Task: estimate the SevenNet-0 (machine-learned potential) result for CaCu8As4 [I4/m].
Answer: bulk modulus B0 65 GPa

Task: estimate the HSE06 hybrid DFT result for Zn substituting for Ga in CuHg2GaSe4 [I-4] (1 in 5).
Answer: computed largest energy gap near the Fermi level 0.487 eV and computed energy gap between occupied and unoccupied states 0.000 eV

Q: What does HISS give for the Co3Fe5Pt2(110) surface [P4/mmm, No. 123] (7.7 Å film)?
A: The WF is 4.75 eV.

Q: What does r2SCAN+SOC give for the (010) surface of Pt2B [Fddd] (4.3 Å film)?
A: The WF is 5.62 eV.

Task: estimate the MACE-MPA-0 (machine-learned potential) result for Cr21Nb2V [C2/m, No. 12].
Answer: polycrystalline shear modulus in the Voigt-Reuss-Hill approximation 100.1 GPa, Hill-averaged Young's modulus 262.1 GPa, largest normal-mode wavenumber at the simulation cell's Brillouin-zone center 337.2 cm^-1, mixing enthalpy with respect to P4/mmm VCr7 and P4/mmm NbCr7 1.641 meV atom⁻¹, νH 0.308 and vL (polycrystal) 7.007 km/s

Task: estimate the r2SCAN meta-GGA result for scandium-site titanium (site 2 of 2) in AlInN4Sc2 [P4mm, No. 99] (1 in 8).
Answer: a-axis length 3.145 Å, lattice parameter c 8.864 Å, doped-site bond distance d_avg, averaged over the 6 nearest neighbours 2.222 Å and per-atom volume change ΔV/V0 -0.925 %

Task: estimate the TASK result for CsNaPo [P4/nmm, No. 129].
Answer: effective mass of electrons 0.27 mₑ

Task: estimate the PBEsol+D3(BJ) result for Hg2SSe [I-42d] (remark: doubtful: it includes the strain energy of another functional's geometry).
Answer: enthalpy of formation -0.16 eV per atom

Task: estimate the DFT (PBEsol) result for C2CsN5 [C2/c, No. 15].
Answer: polycrystalline shear modulus in the Voigt-Reuss-Hill approximation 5.71 GPa, Hill-averaged Young's modulus 14.80 GPa, νH 0.295, vL (polycrystal) 2.683 km/s and transverse elastic wave velocity in the polycrystal 1.448 km/s

Task: estimate the DFT (PBEsol) result for germanium-site lead in As3Ge3La10 [P-62m, No. 189] (1 in 6).
Answer: substitution energy E_sub 0.54 eV

Task: estimate the DFT-LDA result for Au substituting for Pt (site 3 of 3) in Pt3SnSeS7 [Cm] (16.7% Au) (remark: doubtful).
Answer: total magnetization of the cell 0.384 μ_B and maximum site-projected spin moment 0.081 μ_B

Q: What does r2SCAN meta-GGA give for a neutral Te interstitial in BaSn2Te3 [Pmc21] (24-atom cell, from the pure elements)?
A: The formation energy is 1.05 eV.

Q: What does DFT (PBEsol) give for rhodium-site silver (next to 12 Rh) in CoRh7 [Fm-3m, No. 225] (1 in 28) (remark: not the ground state)?
A: The mean density of states in a window of roughly ±0.4 eV centred on EF is 1.371 states/eV per atom, the DOS spin polarization near EF is 0.42 % and the maximum site-projected spin moment is 1.945 μ_B.

Q: What does BEEF-vdW give for selenium-site tellurium in rock-salt ScSe (1 in 16)?
A: The substitution energy E_sub is 1.15 eV.

Q: What does DFT (PBEsol) give for Ir5Pt [P4/mmm, No. 123]?
A: The computed energy band gap is 0.00 eV.

Q: What does r2SCAN meta-GGA give for As2BaGe [I-42d, No. 122]?
A: The ρ_calc is 5.242 g/cm³, the average nearest-neighbor distance ⟨dNN⟩ is 2.659 Å, the a-axis length is 7.476 Å, the lattice parameter c is 8.157 Å and the average distance between As and its 2 nearest neighbours is 2.437 Å.

Task: estimate the r2SCAN meta-GGA result for selenium-site iodine in ordered Bi2Se0.5S0.5 [P-3m1, No. 164] (1 in 6).
Answer: substitution energy E_sub -0.77 eV

Task: estimate the SevenNet-l3i5+D3(BJ) (machine-learned potential) result for As substituting for S in CuAu-ordered CuInS2 [P-4m2] (1 in 16).
Answer: substitution energy E_sub 1.31 eV

Q: What does DFT (PBEsol) give for the neutral nitrogen self-interstitial in AlGa5N6 [C222, No. 21] (24-atom cell, from the pure elements)?
A: The formation energy is 4.61 eV.

Task: estimate the DFT (PBEsol) result for DyPdBi [F-43m].
Answer: a-axis length 6.648 Å
Experimentally, DyPdBi (F-43m) has a = 6.634 Å (300 K, powder X-ray diffraction).

Q: What does DFT (PBEsol) give for ordered Hf0.5Ti0.5Au [C2/m, No. 12]?
A: The mixing enthalpy with respect to Pmma TiAu and Pmma HfAu is -6.454 meV atom⁻¹, the νH is 0.383, the vL (polycrystal) is 3.818 km/s, the transverse elastic wave velocity in the polycrystal is 1.660 km/s and the Debye temperature from elastic wave velocities is 214.0 K.

Task: estimate the MACE-MPA-0 (machine-learned potential) result for a neutral palladium antisite on the gallium site in GaPdY2 [Fm-3m, No. 225] (32-atom cell, from the pure elements).
Answer: formation energy -0.66 eV

Task: estimate the r2SCAN meta-GGA result for Ba2MnO6Po [Fm-3m, No. 225] (remark: not the ground state).
Answer: harmonic average of the effective mass of holes over crystal directions 0.157 mₑ and maximum site-projected spin moment 2.736 μ_B

Task: estimate the r2SCAN meta-GGA result for the Cu4Y3Zn2(010) surface [C2/m, No. 12] (4.3 Å film).
Answer: computed energy band gap 0.00 eV

Task: estimate the r2SCAN meta-GGA result for Te substituting for Se (next to 1 Se) in LaSe2 [P21/c] (1 in 16).
Answer: substitution energy E_sub 0.58 eV

Q: What does optB88-vdW give for the Al2SiTe(110) surface [I-42d, No. 122] (18.9 Å film)?
A: The ionization potential is 5.02 eV.

Task: estimate the r2SCAN meta-GGA result for boron-site carbon in B4MoTi [P6/mmm, No. 191] (1 in 16).
Answer: a-axis length 3.022 Å, lattice parameter c 6.483 Å, doped-site bond distance d_avg, averaged over the 3 nearest neighbours 1.696 Å and per-atom volume change ΔV/V0 -0.436 %

Task: estimate the MACE-MPA-0 (machine-learned potential) result for a neutral missing nitrogen atom (site 3 of 5) in AlGa5N5P [Cm, No. 8] (36-atom cell, from the pure elements).
Answer: formation energy 2.31 eV

Task: estimate the HSE06 hybrid DFT result for Mg4PdZn2 [R-3m].
Answer: mean density of states in a window of roughly ±0.4 eV centred on EF 0.285 states/eV per atom

Q: What does DFT-LDA give for the NiTi(100) surface [Pnma, No. 62] (10.2 Å film) (remark: doubtful: it includes the strain energy of another functional's geometry)?
A: The surface energy is 2.53 J/m^2.

Q: What does HSE06 hybrid DFT give for Cd6SSe4Te [C2, No. 5]?
A: The a-axis length is 13.78 Å, the b-axis lattice constant is 6.169 Å, the lattice parameter c is 8.730 Å, the ρ_calc is 5.424 g/cm³, the average nearest-neighbor distance ⟨dNN⟩ is 2.634 Å and the lattice parameter β (conventional cell) is 108.4 degrees.

Task: estimate the HSE06 hybrid DFT result for a neutral V-on-W antisite in V3W [Fm-3m] (32-atom cell) (remark: doubtful: the average over energy may be far from the value at the Fermi level itself, and can even change the other way).
Answer: mean density of states in a window of roughly ±0.4 eV centred on EF 1.119 states/eV per atom